Computed values

Task: estimate the DFT-r2SCAN result for Ir7Pd2 in P-62m.
Answer: E$_f$ 0.25 eV/atom

Q: What does GAM give for WSSe in #156 (ordered P3m1 structure with 13% unlike-atom pairs) (remark: doubtful: it includes the strain energy of another functional's geometry)?
A: The E$_f$ is -0.23 eV/atom.

Q: What does PET-OMAD-S (machine-learned potential) give for ordered Sn$_{0.5}$Ge$_{0.5}$InP$_2$ in #42?
A: The E$_f$ is -0.04 eV/atom.

Task: estimate the PET-MAD-S 1.6 (machine-learned potential) result for ordered Sb$_{0.5}$P$_{0.5}$As$_2$Ga$_2$ in #160.
Answer: E$_f$ -0.26 eV/atom

Task: estimate the DFT-PBEsol result for Ba$_2$MgSe$_2$F$_2$ in #115.
Answer: E$_f$ -2.62 eV/atom

Q: What does MS2 give for ordered Hf$_{0.5}$Ti$_{0.5}$O$_2$ in #65 (remark: doubtful: it includes the strain energy of another functional's geometry)?
A: The E$_f$ is -3.27 eV/atom.
In the lab, HfTiO4 (orthorhombic alpha-PbO2 type, disordered, Pbcn) shows a formation enthalpy of -2034 kJ/mol (powder, 298 K, oxide-melt solution calorimetry with tabulated oxide enthalpies).

Task: estimate the DFT-r2SCAN result for Cu$_2$CdGeS$_3$Te in #8.
Answer: E$_f$ -0.42 eV/atom

Q: What does DFT-HSE06 give for ZrVMoGa$_4$ in #119?
A: The E$_f$ is -0.43 eV/atom.